Simulation summary

formula, symmetry, case, method, remark, result, experimental value
Zr4WC5, R-3m, -, PBEsol+SOC, -, density of states within about 0.2 eV of the Fermi energy 0.246 states/eV per atom, -
WRuO4, Cmmm, +2.4% biaxial strain in the (001) plane, PBE, -, unit-cell edge length a 6.981 Å; lattice parameter b 7.075 Å; lattice constant c 2.773 Å; ρ 8.462 g cm⁻³; mean nearest-neighbour distance 2.000 Å; shortest bond length from Ru to its first coordination sphere 2.060 Å, -
titanium dioxide (TiO2), P3121, at the lattice parameters of SnO2, PBE, -, mean nearest-neighbour distance 1.816 Å; average distance from the Ti site to its 4 nearest neighbors 1.820 Å, -
Zn2STe, R3m, +1.5% uniaxial strain along [0001], PBEsol, -, E_strain 1.603 meV/atom; σ_uniaxial (tensile > 0) 1.422 GPa, -
MoMn5Ir2, Amm2, (010) in-plane biaxial strain of -1.6%, PBEsol, -, longest Mn bond length in the first coordination shell 2.809 Å; strain perpendicular to the (010) plane 1.327 %, -
FeNbS2Se2, P-6m2, -, LDA, -, net magnetic moment μ 0.24 μB/atom, -
ScCd2, Fd-3m, at the lattice parameters of ScAl2, PBEsol, -, computed E_gap 0.00 eV, -
Pb2ZrSnO6, Cm, -, HSE06@PBE, -, computed direct band gap 3.675 eV, -
TiHf2NbO8, Cmm2, shear strain of +4.5% between the [001] and [100] directions, vdW-DF2, -, largest single-site spin moment (m_max) 0.440 μB, -
Hg4GeS6, Cc, (001) in-plane biaxial strain of -0.75%, HSE06@PBE, -, computed E_gap 1.12 eV, -
WPBr, P-6m2, -, PBE+D3(BJ), -, volume 17.8 Å3/atom, -
wurtzite ZnO, P63mc, -, PW91, -, volume 12.3 Å3/atom, volume 11.80 Å³/atom (diffraction)
Co3Cu3Sn2, R-3m, -, r2SCAN, -, net magnetic moment μ 0.52 μB/atom, -
PdNi5Al6, C2/m, (010) in-plane biaxial strain of -0.75%, LDA, -, density of states within about 0.4 eV of the Fermi energy 0.403 states/eV per atom, -
L10 NiFe, P4/mmm, -, PBE, -, min. optical phonon freq. at Γ (imag. as negative) 201.0 cm^-1, -
boron nitride (BN), Fmm2, uniaxial strain ε = -2% along [001], rev-vdW-DF2, -, volume 8.8 Å3/atom, unstrained BN (F-43m): volume 5.91 Å³/atom (diffraction)
AgCu5Al2, R-3m, -, PET-OMAD-S (machine-learned potential), -, Hill shear modulus 28.04 GPa; Hill-averaged Young's modulus 78.52 GPa; elastic constant C11 222.7 GPa; elastic constant C12 97.09 GPa; elastic constant C13 75.27 GPa; elastic constant C33 238.4 GPa, -
BST50 (BaSrTi2O6), P4mm, (001) in-plane biaxial strain of -1.5%, rSCAN, doubtful, harmonic mean of the directional hole effective masses 1.248 m0, -
Cd3Hg3Zn2Se8, Cmm2, (001) in-plane biaxial strain of +1.6%, Stillinger-Weber (force field), -, min. optical phonon freq. at Γ (imag. as negative) 52.31 cm^-1, -
NiAs-type titanium arsenide, P63/mmc, "+1.6% equibiaxial strain in (0001), other strain components zero", LDA, -, density of states within about 0.2 eV of the Fermi energy 0.807 states/eV per atom; Fermi velocity averaged over the Fermi surface 2.937 10⁵ m/s; E_strain 6.851 meV/atom; mean in-plane stress (negative in compression) 4.093 GPa, -
W2Mo2Se3Te5, P3m1, +1% uniaxial strain along [0001], GLLB-SC, -, electron effective mass m* 0.44 m0, -
ZrSSe, R3m, -, PBE+D3(BJ), -, volume 22.9 Å3/atom, -
ZnHgS2, P-4m2, uniaxial strain ε = +1.5% along [100], GW (G0W0@PBE), -, computed E_gap 1.12 eV, -
KSrCO3F, P-6m2, +2% biaxial strain in the (0001) plane, PET-OMat-S+D3(BJ) (machine-learned potential), -, volume 16.8 Å3/atom, "unstrained KSrCO3F (P-6m2): volume 16.07 Å³/atom (293 K, diffraction)"